compound & space group & case & experiment & method & remark & result \\
\hline
Fe5Co3NiPd & Cm, no. 8 & - & - & r2SCAN & - & net moment 2.17 μB per atom \\
Ca4HfNb3N8 & R-3m, no. 166 & neutral vacancy on the nitrogen sublattice (next to 3 Ca and 3 Nb), 32-atom supercell, referenced to the pure elements & - & optB88-vdW & doubtful: it includes the strain energy of another functional's geometry & defect formation energy 3.45 eV \\
CaRh2GaGe & P4/nmm, no. 129 & - & - & vdW-DF & - & density of states within about 0.2 eV of the Fermi level 0.403 states/eV per atom \\
ZrTi2Se6 & - & neutral Ti vacancy in a sheet, 27-atom cell, from the pure elements & - & r2SCAN & - & defect formation energy 5.33 eV \\
TiW4 & I4/m, no. 87 & (110) slab, 19.9-Å-thick slab & - & r2SCAN & - & density of states within about 0.2 eV of the Fermi level 0.712 states/eV per atom \\
LaRuNiGa2 & P4/nmm, no. 129 & neutral vacancy on the gallium sublattice (4-fold site), 30-atom supercell, referenced to the pure elements & - & PET-OMAD-S (machine-learned potential) & doubtful: the cell's symmetry or starting geometry may have kept it from a lower structure & defect formation energy 1.31 eV \\
PdNi4 & - & thin film exposing the (110) face, ≈9-Å-thick layer, film plane {100} in the underlying cubic frame, outermost Pd exchanged for Fe & - & HISS & - & calculated band gap 0.00 eV \\
ZrSnS2Te2 & P3m1, no. 156 & tungsten at the tin position (next to 6 Te), 1 of 8 replaced & - & r2SCAN & - & density of states within about 0.4 eV of the Fermi level 0.346 states/eV per atom \\
LiFeN & Pmn21 & (100) surface, 5.7 Å film & - & PBEsol & - & surface energy 1.86 J/m² \\
SrMgH4 & Cmc2_1, no. 36 & scandium at the strontium position, 1 of 8 replaced & - & PBEsol & - & lattice constant a 3.862 Å; lattice constant b 13.18 Å; lattice constant c 5.524 Å; change in volume per atom -2.781 % \\
AlGeTe3 & - & neutral vacancy on the tellurium sublattice in a sheet, 40-atom simulation cell & - & HSE06 & - & ionization potential 5.74 eV \\
Ni3Sn2Sb & Cmcm, no. 63 & (110) slab, 11.8-Å-thick slab & - & BEEF-vdW & - & calculated band gap 0.00 eV \\
scheelite-type LuVO4 & - & strontium at the lutetium position, 1 of 4 replaced & - & PBEsol & - & substitution energy 3.85 eV \\
Ba3MgAg2 & P4/mmm, no. 123 & (110) slab, 8.6-Å-thick slab & - & HSE06 & - & calculated band gap 0.00 eV \\
In4Ga3P7 & Cm, no. 8 & neutral vacancy on the gallium sublattice (site 2 of 3), 42-atom simulation cell & - & r2SCAN & - & mean outward shift of the defect site's first shell of neighbours -0.116 Å; largest shift of a host atom 0.482 Å \\
MgCd3HgO5 & Cm, no. 8 & - & - & optPBE-vdW & doubtful: the cell and its end members may not have kept one structure & energy of mixing from MgCd4O5 and MgHg4O5 in the I4/m structure 8.042 meV/atom \\
UCu2P2O10 & C2/m, no. 12 & neutral vacancy on the oxygen sublattice (site 1 of 4), 30-atom simulation cell & - & HISS & - & calculated gap between filled and empty levels 1.811 eV; net spin moment of the cell 0.000 μB; largest spin moment on one atom 0.817 μB \\
Ir3InAl2 & P4/mmm, no. 123 & - & - & MS1 & doubtful: it includes the strain energy of another functional's geometry & energy of formation -0.68 eV per atom \\
NbFeIrAl & F-43m & (110) surface, 4.3 Å film & - & r2SCAN & - & mean distance to the nearest neighbour 2.543 Å; distance between the film's outermost nuclei 2.287 Å; shortest distance between two atoms 2.525 Å \\
NaReF6 & Fm-3m, no. 225 & - & - & PBEsol & - & density of states within about 0.2 eV of the Fermi level 0.968 states/eV per atom; spin polarisation near the Fermi level 100 %; largest spin moment on one atom 1.078 μB \\
La6InSn2 & P-62m, no. 189 & (10-10) slab, 22.6-Å-thick slab & - & SG4 & doubtful: it includes the strain energy of another functional's geometry & surface energy 0.94 J/m² \\
Sr2TaNbO6 & Fm-3m, no. 225 & - & - & mBEEF & - & volume 13.2 Å³ per atom \\
HgGeSe & P3m1, no. 156 & - & - & PBEsol & - & lattice constant a 3.843 Å; lattice constant c 5.441 Å \\
tetragonal SrTiO3 & I4/mcm, no. 140 & vanadium at the strontium position, 1 of 8 replaced & undoped SrTiO3 (perovskite, I4/mcm): band gap = 3.22 eV (single crystal, 8 K, photoluminescence) & SCAN0 & doubtful & calculated widest gap near the Fermi level 2.517 eV \\
MoSi2-type Au2Al & - & (100) slab, 10.0-Å-thick slab & - & MVS & - & density of states within about 0.2 eV of the Fermi level 0.310 states/eV per atom \\
Nb4C2SiGe & P-6m2, no. 187 & - & - & r2SCAN & - & density of states within about 0.2 eV of the Fermi level 0.341 states/eV per atom \\
Ni3Bi2Te2 & C2/m, no. 12 & - & - & HISS & - & calculated band gap 0.00 eV \\
AlBiSe & P2_1/m, no. 11 & 2D slab, thickness of 2 layers & - & HSE06+D3 & - & electron affinity 3.28 eV \\
La3Rh2In3 & P-62m & - & - & PBEsol & - & lowest optical phonon at the zone centre (negative if imaginary) 60.21 cm⁻¹ \\
Cd5ZnS3Se3 & P3m1, no. 156 & neutral vacancy on the cadmium sublattice (site 1 of 5), 36-atom simulation cell & - & r2SCAN & - & mean outward shift of the defect site's first shell of neighbours -0.108 Å; largest shift of a host atom 0.284 Å \\
AuSnBi2 & Pmmn, no. 59 & (100) slab, 7.8-Å-thick slab & - & r2SCAN+SOC & - & work function 4.17 eV \\
Zn2GeSiAs4 & I-4, no. 82 & - & - & HSE06 & - & energy of formation -0.27 eV per atom \\